Benchmark for C6H14Cr3N2O10 (P-1)

### Volume
| source | value | notes |
|---|---|---|
| experiment | 9.85 Å³/atom | 273 K, diffraction |
| r²SCAN+U+rVV10 | 9.14 Å³/atom | calculated |